First-principles data

We ran DFT-PBEsol on Pt5Sn in Cmmm, #65 and found that its electronic density of states near the Fermi level (within about 0.4 eV) is 0.794 states/eV per atom.
We ran N12-SX on Ni2PdPtSi2 in P4mm, #99 (1 + 1 superlattice) and found that its electronic density of states near the Fermi level (within about 0.4 eV) is 0.110 states/eV per atom.
When Pb3SnSe4 in Pmm2, #25 is calculated with PET-OMAD-S (machine-learned potential), the E_form is -0.51 eV/atom.
When Zr8NiPtAlGa in P4, #75 (2 + 2 superlattice) is calculated with DFT-PBEsol, the E_form is -0.48 eV/atom.
We ran DFT-r2SCAN on SrLaLiSTe2 in Cmcm, #63 and found that its hole effective mass (harmonic mean over directions) is 0.463 m₀.
We ran EV93 on AgC2N3 in Cmcm (remark: doubtful) and found that its hole effective mass (harmonic mean over directions) is 1.220 m₀.
When Y2CSe in R3m is calculated with PET-OMat-S+D3(BJ) (machine-learned potential), the atomic volume is 19.7 Å^3/atom.
We ran DFT-r2SCAN on AgAuIn4 in P-3m1, #164 (2 + 2 superlattice) and found that its E_form is -0.07 eV/atom.
We ran DFT-r2SCAN on Y2SeSF2 in P2/m, #10 (1 + 1 superlattice) and found that its conduction-band effective mass is 0.76 m₀.
As measured, TiAg (P4/nmm) has a formation enthalpy of -3.199 kJ/mol (powder, direct synthesis calorimetry). When TiAg in Pmma, #51 is calculated with AM05 (remark: doubtful: it includes the strain energy of another functional's geometry), the E_form is 0.08 eV/atom.
We ran LDA+SOC on Cs2MnCdBr6 in P-6m2, #187 (2 + 2 superlattice) (remark: not the ground state) and found that its net magnetization is 0.50 μB per atom.
We ran BEEF-vdW on a sheet of Mn2Ga2Se5 (two layers, turned 180°, Se over a deeper Se) and found that its electronic density of states near the Fermi level (within about 0.2 eV) is 0.204 states/eV per atom and its maximum atom-resolved spin moment is 4.292 Bohr magnetons.
We ran DFT-r2SCAN on CePtSi in I41md and found that its E_form is -1.17 eV/atom.
When LaCuAuGa2 in I-4m2, #119 is calculated with DFT-r2SCAN, the electronic density of states near the Fermi level (within about 0.4 eV) is 0.543 states/eV per atom.
We ran r²SCAN+D3(BJ) on a free-standing 2D crystal of TaS2 (tantalum disulfide) (two layers, turned 180°, S over S) and found that its work function φ is 6.07 eV.
We ran DFT (LDA) on CdSiN2 in I-42d, #122 (remark: doubtful: it includes the strain energy of another functional's geometry) and found that its E_form is -1.08 eV/atom.
When MoFe3Co in Cm is calculated with EAM (force field), the G_VRH is 76.63 GPa, the E_VRH is 201.8 GPa, the isotropic Poisson ratio (VRH) is 0.317, the polycrystalline P-wave velocity is 5.732 km s⁻¹, the polycrystalline shear wave velocity is 2.970 km s⁻¹ and the θ_D^el is 428.5 K.
We ran DFT-HSE06 on ordered RhAl0.5Ga0.5 in Fm-3m, #225 (1 + 1 superlattice) and found that its calculated band gap is 0.00 eV.
When Ga4P2AsSb in I-4, #82 is calculated with rSCAN, the conduction-band effective mass is 0.09 m₀.
We ran SOGGA on Na2SrSeS in P3m1, #156 (3 + 3 superlattice) and found that its conduction-band effective mass is 0.24 m₀.
When VPt in P4/mmm is calculated with SCAN+rVV10, the electronic density of states near the Fermi level (within about 0.4 eV) is 0.681 states/eV per atom.
We ran DFT-r2SCAN on NiPtZn6 in P4/mmm, #123 (1 + 1 superlattice) and found that its crystallographic density D_x is 10.07 g/cm³, its nearest-neighbor distance averaged over all atoms is 2.603 angstrom, its unit-cell edge length a is 3.682 angstrom, its c-axis length is 7.863 angstrom, its average distance between Ni and its 12 nearest neighbours is 2.626 angstrom and its average distance between Pt and its 12 nearest neighbours is 2.701 angstrom.
We ran DFT-HSE06 on fergusonite yttrium niobate in C2/c, #15 and found that its average distance between Y and its 8 nearest neighbours is 2.356 angstrom.
When CaMg2Sb2 (P-3m1) is measured, the volume is 28.51 Å³/atom (diffraction). We ran DFT-r2SCAN on CaMg2Sb2 in I4/mmm, #139 and found that its atomic volume is 28.1 Å^3/atom.
We ran DFT-HSE06 on ordered Pd2Te0.5S0.5 in P-6m2, #187 (1 + 1 superlattice) and found that its electronic density of states near the Fermi level (within about 0.4 eV) is 0.437 states/eV per atom, its G_VRH is 18.61 GPa, its E_VRH is 53.29 GPa, its highest Γ-point phonon frequency of the simulation cell is 206.0 cm-1, its isotropic Poisson ratio (VRH) is 0.431 and its polycrystalline P-wave velocity is 4.090 km s⁻¹.
When Zr2ZnN in Cmcm, #63 is calculated with r²SCAN+SOC (remark: doubtful: it includes the strain energy of another functional's geometry), the E_form is -1.15 eV/atom.
We ran DFT-r2SCAN on MgCu2SnSe2S2 in P2, #3 (1 + 1 superlattice) and found that its atomic volume is 22.2 Å^3/atom.
When AlGaS2Te in Pmm2 (2 + 2 superlattice) is calculated with DFT-PBEsol, the θ_D^el is 257.7 K.
When Ca2Mn2SbAsH2 in P2_1/m, #11 (2 + 2 superlattice) is calculated with PBEsol+DMFT (remark: not the ground state), the highest long-lived on-site d-electron moment in the paramagnetic (PM) phase is 2.659 Bohr magnetons and the highest instantaneous on-site magnetic moment of the d electrons is 3.061 Bohr magnetons.
When LaZr2Si in Cmcm, #63 is calculated with r²SCAN+D3(BJ), the electronic density of states near the Fermi level (within about 0.4 eV) is 1.098 states/eV per atom.
When WPt2 in Immm, #71 is calculated with DFT-PBEsol, the calculated band gap is 0.00 eV.
When Ag2InGaO4 in P2/c, #13 (2 + 2 superlattice) is calculated with SevenNet-l3i5 (machine-learned potential), the atomic volume is 13.9 Å^3/atom.